First-principles data

HSE06@PBE gives the (11-20) surface of BiSb in R3m (11.2 Å film) (remark: doubtful: the step to a band edge, which was taken from another method's bands, may not hold here) a computed smallest direct gap of 0.387 eV.

HSEsol gives ordered AlP$_{0.2}$As$_{0.8}$ in R3m a computed smallest direct gap of 2.661 eV.

HSE06@PBE predicts that the (001) surface of barium molybdenum sulfide (BaMoS$_{4}$) in I4$_{1}$/a (12.2 Å film) has a computed smallest direct gap of 2.246 eV.

optB88-vdW predicts that ordered W$_{0.5}$Mo$_{0.5}$S$_{2}$ in C2/m has a computed smallest direct gap of 1.558 eV. Experimentally, W0.5Mo0.5S2 (alloy, P63/mmc) has a smallest direct gap of 1.92 eV (80 K, reflectance).

HSE06@PBE predicts that a free-standing 2D crystal of BN in Fmm2 (1 layer) has a computed smallest direct gap of 6.122 eV. In the lab, BN (hexagonal (h-BN), P63/mmc) shows a smallest direct gap of 6.45 eV (film, doped, 300 K, photocurrent excitation spectroscopy).

rSCAN predicts that a free-standing 2D crystal of BiSbSeTe$_{2}$ in C2/m (1 layer) has a computed smallest direct gap of 1.288 eV.

revTPSS gives akimotoite (MgSiO$_{3}$) in R-3 a computed smallest direct gap of 6.441 eV. In the lab, MgSiO3 (enstatite, Pbca) shows a band gap of 8.8 eV (300 K, normal-incidence specular reflectance).

PBE0@PBE gives the (111) surface of Si (6.3 Å film, hydrogen-capped) a computed smallest direct gap of 3.442 eV. As measured, bulk Si (Fd-3m) has a smallest direct gap of 3.4 eV (298 K, at Γ).

PBE0@PBE gives magnesium cadmium oxide (Mg$_{2}$CdO$_{3}$) in I4/mmm a computed smallest direct gap of 4.809 eV.

GGA-PBEsol gives the (10-10) surface of aluminum nitride (AlN) (10.8 Å film) a computed smallest direct gap of 2.683 eV. Experiment gives bulk AlN (2H, P63mc) a band gap of 6.2 eV (direct).

HSE06@PBE predicts that orthorhombic KCNS has a computed smallest direct gap of 5.369 eV.

GLLB-SC predicts that the (010) surface of SnGeTe2 in Cm (4.3 Å film) has a computed smallest direct gap of 1.220 eV.

vdW-DF2 predicts that a sheet of MoSSe in Imm2 (1 layer) has a computed smallest direct gap of 1.594 eV.

rSCAN predicts that the (001) surface of B1 ZnO (6.4 Å film) has a computed smallest direct gap of 2.843 eV. Measurements on bulk ZnO (P63mc) find a band gap of 3.35 eV (300 K).

HSE gives the (010) surface of CsNC in Amm2 (17.2 Å film) a computed smallest direct gap of 6.190 eV.

PBE+D3(BJ) predicts that Sn$_{3}$S$_{2}$Se$_{4}$ in Cm has a computed smallest direct gap of 0.861 eV.

PW91 predicts that the (001) surface of clausthalite (PbSe) (15.5 Å film) has a computed smallest direct gap of 0.754 eV. Experiment gives bulk PbSe (rocksalt, Fm-3m) a smallest direct gap of 0.29 eV (300 K, direct).

LDA predicts that m-ZrO$_{2}$ has a computed smallest direct gap of 3.570 eV. When it is measured, the smallest direct gap is 5.3 eV (monoclinic, electron energy loss spectroscopy).

PBE0@PBE predicts that the (11-20) surface of CuPt-ordered GaP$_{0.5}$As$_{0.5}$ (6.0 Å film) has a computed smallest direct gap of 1.935 eV. As measured, GaP0.5As0.5 (alloy, F-43m) has a smallest direct gap of 2.04 eV (polycrystal, 1e+17 carriers per cm³, 300 K, electroreflectance).

LDA predicts that a thin (11-20)-oriented layer of ordered Ga$_{0.5}$Al$_{0.5}$N (about 8 Å thick, with Sc for the outermost Ga) has a computed smallest direct gap of 2.327 eV.

HSE06@PBE gives the (010) surface of cerussite (PbCO3) in Pnma (5.2 Å film) a computed smallest direct gap of 5.540 eV. Measurements on bulk PbCO3 (Pnma) find a band gap of 4.4 eV.

HSE06+D3(BJ) gives the (100) surface of MgPbO2 in P4/nmm (9.6 Å film) a computed smallest direct gap of 2.347 eV.

GGA-PBEsol gives the (110) surface of zinc telluride (ZnTe) (4.4 Å film) a computed smallest direct gap of 2.532 eV. In the lab, bulk ZnTe (cubic, F-43m) shows a band gap of 2.26 eV (300 K).

HSE06@PBE gives alumotantite (TaAlO$_{4}$) a computed smallest direct gap of 5.325 eV.

HSE gives a sheet of Sb2Te3 in R-3m (2 layers) a computed smallest direct gap of 0.611 eV.

PBE0 predicts that the (100) surface of ScPO4 in I-4 (8.6 Å film) has a computed smallest direct gap of 4.962 eV.

HSE06@PBE predicts that the (100) surface of SnCO$_{4}$ in I-4 (9.7 Å film) has a computed smallest direct gap of 3.896 eV.

LDA predicts that a free-standing 2D crystal of GeS in R3m (3 layers) has a computed smallest direct gap of 1.350 eV. Experimentally, bulk GeS (Pnma) has a smallest direct gap of 1.7 eV (single crystal, 20 K, photoreflectance).

r²SCAN+D4 gives a free-standing 2D crystal of MgSbSe$_{3}$ in R-3 (3 layers) a computed smallest direct gap of 1.587 eV.

GGA-PBE gives the (110) surface of stishovite (SiO2) in P42/mnm (5.9 Å film) a computed smallest direct gap of 4.110 eV. Experimentally, bulk SiO2 (P42/mnm) has an optical gap of 8.75 eV (single crystal, 290 K, optical absorption threshold).

HSE06@PBE predicts that a sheet of Ge2NI in Pmn21 (1 layer) has a computed smallest direct gap of 1.476 eV.

GGA-PBE predicts that the (001) surface of wulfenite (MoPbO$_{4}$) (12.0 Å film) has a computed smallest direct gap of 2.693 eV.